- MgCr2Te4 (space group I41/amd), Co substituting for Cr, 1 in 8: HSE06 computed widest band gap in the vicinity of the Fermi level 0.470 eV, computed energy separation between the highest filled and lowest empty states 0.470 eV, net spin magnetisation per cell 21 Bohr magnetons, largest local magnetic moment (spin contribution) 3.365 Bohr magnetons
- RbInP (space group C2/m), neutral P vacancy, 36-atom cell: HSE06 computed widest band gap in the vicinity of the Fermi level 0.615 eV, computed energy separation between the highest filled and lowest empty states 0.000 eV
- Ca3Zr3Te3S2O16 (space group P1), two dopants in close proximity: HSE06 computed widest band gap in the vicinity of the Fermi level 2.027 eV, computed energy separation between the highest filled and lowest empty states 2.027 eV, E(pair) − E(isolated defects) 0.241 eV
- NaCr5Se8 (space group C2/m), neutral Se interstitial, calculated in a cell of 28 atoms: N12-SX computed widest band gap in the vicinity of the Fermi level 0.981 eV, computed energy separation between the highest filled and lowest empty states 0.981 eV, net spin magnetisation per cell 30 Bohr magnetons, largest local magnetic moment (spin contribution) 2.934 Bohr magnetons
- Ca4NiO6 (space group R-3c): WC computed widest band gap in the vicinity of the Fermi level 2.520 eV, computed energy separation between the highest filled and lowest empty states 1.312 eV
- SnGe3Si10 (space group Cm), As on the Ge site (site 1 of 3), substitution level 1/6: r²SCAN+rVV10+SOC computed widest band gap in the vicinity of the Fermi level 0.282 eV, computed energy separation between the highest filled and lowest empty states 0.000 eV
- ordered Sc0.5In0.375Al0.125N (space group Pmm2), neutral antisite Al on the Sc sublattice (site 1 of 3), calculated in a cell of 32 atoms: HSE06 computed widest band gap in the vicinity of the Fermi level 1.631 eV, computed energy separation between the highest filled and lowest empty states 1.631 eV
- rhombohedral perovskite BiAlO3, Te on the Al site, substitution level 1/8: r2SCAN (remark: doubtful) computed widest band gap in the vicinity of the Fermi level 0.778 eV
- Zn6S5Se (space group Cm), Cl substituting for S (site 3 of 5), 1 in 15: HSE06 computed widest band gap in the vicinity of the Fermi level 2.219 eV, computed energy separation between the highest filled and lowest empty states 0.000 eV
- NaH3PNO3 (space group P63), Ag on the Na site, substitution level 1/6: GW (G₀W₀@PBEsol) computed widest band gap in the vicinity of the Fermi level 6.661 eV, computed energy separation between the highest filled and lowest empty states 6.661 eV
- SrPbTi2O6 (space group C2/m), neutral Ti-on-Sr antisite, 40-atom cell: HISS computed widest band gap in the vicinity of the Fermi level 2.253 eV, computed energy separation between the highest filled and lowest empty states 1.547 eV, net spin magnetisation per cell 2 Bohr magnetons, largest local magnetic moment (spin contribution) 0.686 Bohr magnetons [experiment: Pb0.5Sr0.5TiO3 (alloy): optical gap = 3.55 eV (film)]
- Al2In13Ga9Se24 (space group P3), far pair: HSE12 computed widest band gap in the vicinity of the Fermi level 1.611 eV, computed energy separation between the highest filled and lowest empty states 1.611 eV
- ordered Mg0.25Zn0.75Te (space group Amm2), Cd on the Zn site (site 1 of 2), 16.7% Cd-doped: HSE06 computed widest band gap in the vicinity of the Fermi level 2.053 eV, computed energy separation between the highest filled and lowest empty states 2.053 eV [experiment: undoped Mg0.25Zn0.75Te (alloy, F-43m): band gap = 2.4 eV (UV-vis-NIR transmittance)]
- InAl5As6 (space group P-4m2), C on the As site (site 2 of 3), substitution level 1/12: DD-RSH-CAM (remark: doubtful: the k-points may have missed a band edge, or a crossing of bands) computed widest band gap in the vicinity of the Fermi level 1.248 eV
- ordered Mg0.375Zn0.625S0.625Te0.375 (space group P3m1): HSE06 computed widest band gap in the vicinity of the Fermi level 1.339 eV, computed energy separation between the highest filled and lowest empty states 1.339 eV
- InAsS3, ultrathin sheet: HSE06 computed widest band gap in the vicinity of the Fermi level 1.627 eV, computed energy separation between the highest filled and lowest empty states 1.627 eV
- Ga2SiTe (space group I-42d), As on the Si site, substitution level 1/8: HSE06 computed widest band gap in the vicinity of the Fermi level 1.248 eV, computed energy separation between the highest filled and lowest empty states 0.000 eV
- ordered Cd0.5Zn0.5Te (space group C2), Sb on the Te site (next to 2 Cd and 2 Zn), 5.56% Sb-doped: HSE06 computed widest band gap in the vicinity of the Fermi level 1.397 eV, computed energy separation between the highest filled and lowest empty states 0.000 eV
- 2H-barium nickel trioxide (space group P63/mmc), Hf on the Ni site, substitution level 1/6: r2SCAN computed widest band gap in the vicinity of the Fermi level 1.749 eV, computed energy separation between the highest filled and lowest empty states 1.749 eV
- hexagonal digallium trisulfide: DD-RSH-CAM computed widest band gap in the vicinity of the Fermi level 3.512 eV, computed energy separation between the highest filled and lowest empty states 3.512 eV [experiment: Ga2S3 (Cc): band gap = 3.2 eV]
- CdSiP2 (space group I-42d), Sb substituting for P, 1 in 16: DD-RSH-CAM computed widest band gap in the vicinity of the Fermi level 1.882 eV, computed energy separation between the highest filled and lowest empty states 1.882 eV [experiment: undoped CdSiP2 (I-42d): band gap = 2.2 eV]
- wurtzite gallium monoarsenide: HSE06 computed widest band gap in the vicinity of the Fermi level 1.356 eV, computed energy separation between the highest filled and lowest empty states 1.356 eV [experiment: GaAs (cubic (Td)): band gap = 1.5 eV (single crystal, direct)]
- Tl2PtCl5Br (space group I4mm): HSE06 computed widest band gap in the vicinity of the Fermi level 2.765 eV, computed energy separation between the highest filled and lowest empty states 2.765 eV
- ordered Cd0.875Zn0.125S0.25Se0.75 (space group Pm): optB86b-vdW computed widest band gap in the vicinity of the Fermi level 0.571 eV, computed energy separation between the highest filled and lowest empty states 0.571 eV